DFT results

TiB (space group Pnma) / MACE-MPA-0 (machine-learned potential) / volume: 10 Å³/atom [measured: volume 10.67 Å³/atom (diffraction)]
PbCoAg₂ (space group Fm3̄m, #225) / PET-OMat-S (machine-learned potential) (remark: not the ground state) / second-order elastic constant C11: 63.78 GPa / second-order elastic constant C12: 82.61 GPa / second-order elastic constant C44: 16.76 GPa
CuPt-ordered Ga2PAs (space group R3m), +1.6% uniaxial strain along [0001] / DFT (PBE) (remark: without LO-TO splitting) / top zone-centre optical mode: 327 1/cm
cubic tungsten trioxide, (111)-plane biaxial strain: +0.8% / PET-OMAD-S (machine-learned potential) / E_strained − E_unstrained: 1.565 meV per atom / direction-averaged in-plane stress σ_ip (positive for tension): 2.281 GPa